Computed values

Calculations on Ga$_{5}$N$_{4}$P (space group R3m, #160) with LDA (remark: doubtful: it includes the strain energy of another functional's geometry) yield a formation energy of -0.67 eV per atom.

With SCAN+rVV10, we obtain for CuIr$_{3}$Zn$_{4}$ (space group Cmcm, #63) (remark: doubtful: it includes the strain energy of another functional's geometry) an energy relative to the I4/mmm order of -11.66 meV/atom.

Calculations on Al$_{3}$AuNi$_{4}$ (space group P4/mmm, #123) with HSE06 (remark: doubtful: it includes the strain energy of another functional's geometry) yield a formation energy of -0.55 eV per atom.

Calculations on Au$_{2}$Mg$_{3}$Ni (space group P4/mmm, #123) with PBEsol yield a density of states within about 0.2 eV of the Fermi level of 0.351 states/eV per atom.

Calculations on Ag2Cu3Al5 (space group Cm) (-0.8% biaxial strain in the (100) plane) with r²SCAN yield a longest distance from Al to its first shell of neighbours of 3.258 Å and a strain normal to the (100) plane of 0.604 %.

With MACE-MPA-0 (machine-learned potential), we obtain for InSbSn (space group P6$_{3}$mc, #186) a lowest optical phonon at the zone centre (negative if imaginary) of 38.03 cm⁻¹.

Calculations on Bi$_{2}$GeS$_{2}$Te$_{2}$ (space group Pmm2, #25) (at 1 GPa) with HSE06 yield a volume of 29.7 Å³ per atom.

Calculations on HgMg$_{2}$S$_{2}$Te (space group Cmc2$_{1}$, #36) with PET-OMat-S (machine-learned potential) yield a lowest optical phonon at the zone centre (negative if imaginary) of 28.43 cm⁻¹.

Calculations on AsMoP (space group Pca2$_{1}$, #29) ((001) in-plane biaxial strain of +2%) with PBEsol yield a volume of 15.9 Å³ per atom.

Calculations on BaCr$_{3}$O$_{4}$ (space group Cmmm, #65) (cell parameters taken from BaMn$_{3}$O$_{4}$) with r²SCAN yield a computed band gap of 0.00 eV.

Calculations on O$_{6}$ScTaZr (space group P$\bar{3}$1c, #163) (cell parameters taken from ScTiTaO$_{6}$) with SevenNet-0 (machine-learned potential) yield a shear modulus (Hill average) of 74.42 GPa, a Young's modulus (Hill average) of 200.3 GPa, an elastic constant C11 of 372.9 GPa, an elastic constant C12 of 226.6 GPa, an elastic constant C13 of 169.0 GPa and an elastic constant C33 of 211.2 GPa.

Calculations on Cu$_{2}$NiPd$_{3}$ (space group P4/mmm, #123) with PBEsol+SOC yield a density of states within about 0.2 eV of the Fermi level of 0.869 states/eV per atom, a largest spin moment on one atom of 0.836 μB and a largest orbital moment on one atom, in size of 0.096 μB.

With HISS, we obtain for Co$_{2}$Mg$_{4}$NiRhSb$_{4}$ (space group I222, #23) a density of states within about 0.4 eV of the Fermi level of 0.243 states/eV per atom, a spin polarisation near the Fermi level of 2.99 % and a largest spin moment on one atom of 1.725 μB.

With MACE-MPA-0 (machine-learned potential), we obtain for Ir$_{4}$MgY (space group F$\bar{4}$3m, #216) a formation energy of -0.53 eV per atom.

Calculations on GeIn$_{2}$MgO$_{8}$Tl$_{2}$ (space group Cm, #8) with r²SCAN yield a mean distance from the Tl site to its first shell of neighbours of 2.428 Å.

With GFN1-xTB (tight binding), we obtain for Pt$_{3}$S$_{4}$Se$_{4}$Sn (space group P3m1, #156) (at 0.5 GPa) a volume of 17.4 Å³ per atom.

With r²SCAN, we obtain for Ag$_{5}$SeTe$_{2}$ (space group C2/c, #15) (under biaxial strain of +2.4% in the (001) plane, other dimensions fixed) (remark: doubtful: the average over energy may be far from the value at the Fermi level itself, and can even change the other way) a density of states within about 0.4 eV of the Fermi level of 0.407 states/eV per atom.

Calculations on As$_{2}$S$_{7}$ (space group P$\bar{1}$, #2) with r²SCAN+D3(BJ) yield a hole mass (harmonic mean over directions) of 1.193 m_e.

With LDA, we obtain for Cs$_{2}$O$_{6}$PtTe (space group P$\bar{3}$m1, #164) a volume of 18.0 Å³ per atom.

With SevenNet-l3i5 (machine-learned potential), we obtain for AsCrS$_{2}$ (space group C2/m, #12) (remark: doubtful: it relaxed to a cell whose proportions differ from the given one's by over 8%) an elastic Debye temperature of 335.7 K.

With LDA (VWN), we obtain for CoFeGa (space group I4mm, #107) a magnetic moment of 1.09 μB per atom.

With PBE0, we obtain for LiO$_{4}$Re (space group I4$_{1}$cd, #110) a bulk modulus of 26 GPa.

With HSE06, we obtain for thoreaulite (O$_{6}$SnTa$_{2}$) a computed smallest direct gap of 3.147 eV.

With rev-vdW-DF2, we obtain for PtSSe (space group P3m1, #156) ((0001) in-plane biaxial strain of -3%) a computed band gap of 0.16 eV.

Calculations on CuInMn$_{2}$S$_{4}$ (space group I$\bar{4}$2m, #121) with r²SCAN yield an electron effective mass of 0.35 electron masses.

Calculations on NbSe$_{7}$TeW$_{3}$ (space group P3m1, #156) (uniaxial [1$\bar{1}$00] strain of +1.5%) with rVV10 yield a volume of 22.5 Å³ per atom.

With WC, we obtain for PtS (space group P42/mmc) (+1.5% biaxial strain in the (001) plane, other dimensions held) a lowest optical phonon at the zone centre (negative if imaginary) of 103.6 cm⁻¹.

With PBEsol+SOC, we obtain for LaNiO$_{2}$ (space group R$\bar{3}$m, #166) a largest spin moment on one atom of 0.821 μB and a largest orbital moment on one atom, in size of 0.183 μB.

In the lab, AuCl4Rb (C2/c) shows a formation enthalpy of -614 kJ/mol (isoperibol solution calorimetry). With r²SCAN, we obtain for AuCl$_{4}$Rb (space group P2$_{1}$/c, #14) a formation energy of -1.12 eV per atom.

With r²SCAN, we obtain for FeGe$_{2}$Mn (space group P4/mmm, #123) (cell parameters taken from MnFeSi$_{2}$) a longitudinal speed of sound in a polycrystal of 6.839 km/s, a transverse speed of sound in a polycrystal of 3.243 km/s and an elastic Debye temperature of 498.5 K.

With HSE06, we obtain for BFe (space group P$\bar{6}$m2, #187) (uniaxial [1$\bar{1}$00] strain of -0.75%) a density of states within about 0.2 eV of the Fermi level of 0.270 states/eV per atom, a mean Fermi velocity of 5.732 10⁵ m/s, an energy relative to the unstrained cell of 0.643 meV/atom and a uniaxial stress, positive in tension of -3.503 GPa.

Calculations on MgO$_{5}$V$_{2}$ (space group Cmcm, #63) (uniaxial [001] strain of -2.4%) with PBEsol yield a magnetic moment of 0.25 μB per atom.